| formula | symmetry | case | lab value | method | remark | result |
|---|---|---|---|---|---|---|
| orthorhombic CaTiAsI | Pmm2 | - | - | GGA-PBEsol | - | enthalpy of formation -0.6 eV atom⁻¹ |
| PbSi3C2Ge2 | P3m1 | - | - | GGA-PBE | doubtful: it includes the strain energy of another functional's geometry | enthalpy of formation 0.2 eV atom⁻¹ |
| Mo3Co | Cmmm | - | - | LDA | - | V/N 14 Å³/atom |
| alpha-tungsten trioxide | P4/nmm | -4.5% equibiaxial strain in (110) | - | GGA-PBEsol | without LO-TO splitting | top zone-centre optical mode 1195 cm^-1 |
| monoclinic CdZn5O6 | Cm | under uniaxial strain of +1.6% in the [001] direction, other dimensions fixed | - | GGA-PBEsol | - | strain energy Es 1.595 meV per atom; applied uniaxial stress (σ > 0 for tension) 2.869 GPa |
| Tl2VCS | P-6m2 | spins ferromagnetic | - | LDA | - | unit-cell edge length a 3.422 Å; unit-cell edge length c 9.236 Å; crystallographic density Dx 8.933 g/cm3; ⟨dNN⟩ 2.422 Å |
| ZrPtGeSi | Pm | - | - | GGA-PBEsol | - | crystallographic density Dx 9.499 g/cm3; ⟨dNN⟩ 2.573 Å; unit-cell edge length a 6.294 Å; lattice constant b 3.123 Å; unit-cell edge length c 6.883 Å; cell angle beta (conventional cell) 90.29 ° |
| cubic potassium hexachlorotantalate(IV) | Fm-3m | - | volume 27.72 Å³/atom (293 K, diffraction) | r²SCAN | - | V/N 27 Å³/atom |
| hexagonal LiCaP | P-62m | - | - | HSE06@PBE | - | calculated smallest direct gap 2.351 eV |
| hexagonal Li2Pd | P6/mmm | - | volume 14.02 Å³/atom (diffraction) | GGA-PBE | - | V/N 14 Å³/atom |
| monoclinic Sb6S2Se3Te4 | Cm | - | - | PBE+D3(BJ) | - | d_min(Se–first shell) 2.781 Å; longest Se–X distance (X = first-shell neighbor) 2.823 Å |
| In3Al2GaS6 | - | nanosheet | - | LDA | doubtful | E_vac − E_CBM 4.8 eV |
| rhombohedral nickel bromide | R-3m | - | a = 3.708 Å (CdCl2 type), density 5.098 g/cm³ (trigonal) | PBE+D3(BJ) | - | unit-cell edge length a 3.639 Å; unit-cell edge length c 18.14 Å; crystallographic density Dx 5.232 g/cm3; ⟨dNN⟩ 2.528 Å; d_min(Ni–first shell) 2.528 Å; longest Ni–X distance (X = first-shell neighbor) 2.528 Å |
| cubic cobalt antimony sulfide | P2_13 | - | a = 5.844 Å (ullmannite type, 298 K, high-pressure modification), density 7.08 g/cm³ (ullmannite type, 298 K, high-pressure modification, X-ray density) | GGA-PBEsol | - | unit-cell edge length a 5.754 Å; crystallographic density Dx 7.416 g/cm3; ⟨dNN⟩ 2.355 Å; d_min(S–first shell) 2.285 Å; longest S–X distance (X = first-shell neighbor) 2.524 Å |
| W3Ta | P2/m | - | - | GGA-PBEsol | - | density of states within about 0.2 eV of the Fermi energy 0.348 states/eV per atom; mean Fermi speed 7.792 10⁵ m/s |
| monoclinic Zn2Hg2SeTe3 | Cm | - | - | GGA-PBE | - | V/N 32 Å³/atom |
| cubic BaAl2 | Fd-3m | - | - | GGA-PBEsol | - | νH 0.209; longitudinal acoustic velocity (polycrystalline average) 4.619 km/s; shear sound speed (polycrystalline) 2.800 km/s; θD from the mean sound velocity 316.6 K |
| cubic NiCu2 | Fm-3m | - | - | optB86b-vdW | - | VRH shear modulus G 7.64 GPa; modulus of elasticity (Hill average) 22.46 GPa; elastic constant C11 129.6 GPa; elastic constant C12 122.6 GPa; elastic constant C44 12.86 GPa; νH 0.470 |
| magnesium iodide | - | nanosheet | - | GGA-PBEsol | - | softest optical mode frequency at q = 0 (negative if unstable) 62.72 cm^-1 |
| hexagonal phosphorus trichloride | P6_3 | - | - | SevenNet-l3i5+D3(BJ) (machine-learned potential) | - | softest optical mode frequency at q = 0 (negative if unstable) 31.84 cm^-1 |
| triclinic CuHfF6 | P-1 | sheared by +4.5% between the [100] and [010] axes | - | PET-MAD-S 1.6 (machine-learned potential) | doubtful | strain energy Es 2.196 meV per atom; shear stress σs 1.170 GPa |
| monoclinic MgHgTe10 | C2/m | - | - | GGA-PBEsol | - | density of states within about 0.4 eV of the Fermi energy 0.332 states/eV per atom |
| tetragonal NbH5 | I4/m | - | - | PBE+rVV10L | - | density of states within about 0.2 eV of the Fermi energy 0.303 states/eV per atom |
| GeTeO4 | Cmmm | on the lattice of SnTeO4 | - | GW (G0W0 from PBE) | - | calculated electronic band gap 0.7 eV |
| trigonal HfSi2Ge3 | P3m1 | - | - | GGA-PBEsol | - | V/N 23 Å³/atom |
| cubic Cd4Te3Se | P-43m | +3% biaxial strain in (111), no Poisson relaxation | - | PET-OMAD-S (machine-learned potential) | - | strain energy Es 16.92 meV per atom; average in-plane normal stress (+ tensile, − compressive) 2.581 GPa |
| hexagonal ScAl3C3 | P6_3/mmc | -0.5% uniaxial deformation along [0001] | - | GGA-PBEsol | - | softest optical mode frequency at q = 0 (negative if unstable) 67.15 cm^-1 |
| H2NiO2 | P-3m1 | at 1 GPa | - | rev-vdW-DF2 | - | softest optical mode frequency at q = 0 (negative if unstable) 320.5 cm^-1 |
| orthorhombic germanium carbide | Imm2 | - | - | rev-vdW-DF2 | - | density of states within about 0.2 eV of the Fermi energy 0.054 states/eV per atom |
| trigonal Sn3Ge9Si4 | P3m1 | - | - | PET-OMat-S (machine-learned potential) | - | enthalpy of formation 0.1 eV atom⁻¹ |
| Au2CuIn3Sn6 | P3m1 | +1.6% biaxial strain in the (0001) plane, other dimensions held | - | GGA-PBEsol | doubtful | strain energy Es 4.142 meV per atom |
| tetragonal Cd2ZnS3 | I-4m2 | +3% biaxial strain in (001), no Poisson relaxation | - | Stillinger-Weber (force field) | - | strain energy Es 20.06 meV per atom; average in-plane normal stress (+ tensile, − compressive) 4.387 GPa |